First-principles data

* Cd6S3Se2Te (space group R3m): PET-OMat-S (machine-learned potential) volume per atom 29.0 Å³/atom
* Pd7Ca (space group #225): SevenNet-l3i5 (machine-learned potential) volume per atom 16.4 Å³/atom
* GaAuS2 (space group #9): DFT-LDA transverse sound velocity v_t of the polycrystalline aggregate 1.719 km/s, Debye temperature (elastic) 210.3 K
* SnCoMn2 (space group #216), -2% equibiaxial strain in (111): WC (remark: doubtful: the run may have ended in a false, metastable or unconverged electronic or spin state) magnetic moment 1.84 μB/atom; vs expt.: unstrained SnCoMn2 (F-43m): saturation moment per atom = 0.745 μB (polycrystal, 5 K, SQUID)
* PbAl4 (space group #87): TPSS formation energy per atom 0.25 eV/atom
* CaKBr3 (space group #63), -0.75% equibiaxial strain in (001): rSCAN theoretical band gap 5.10 eV
* Zn5CdCaSe7 (space group #160): r²SCAN hole effective mass (harmonic mean over directions) 0.498 mₑ
* Sr2RhAuN (space group P4/mmm): r²SCAN electronic density of states near the Fermi level (within about 0.2 eV) 0.408 states/eV per atom, ħω_p (directional average) 4.728 eV, intraband plasma energy for polarisation parallel to the basal plane 3.005 eV, Drude plasma energy ħω_p along the c axis 7.000 eV, direction-averaged ρλ 15.82 10⁻¹⁶ Ω m², ρ_0λ within the basal plane 33.48 10⁻¹⁶ Ω m²
* NiCrBaAs2 (space group #119), at p = 12 GPa: SevenNet-l3i5 (machine-learned potential) (remark: doubtful: it relaxed to a cell whose proportions differ from the given one's by over 8%) volume per atom 18.0 Å³/atom
* H3F2 (space group #1), at p = 6 GPa: r2SCAN+D3(BJ) theoretical E_g (direct) 9.525 eV
* AgZnAlS3 (space group Cm): vdW-DF3-opt1 formation energy per atom -0.86 eV/atom
* ZnRhTi (space group #99): PET-OMat-S (machine-learned potential) min. optical phonon freq. at Γ (imag. as negative) 89.90 cm⁻¹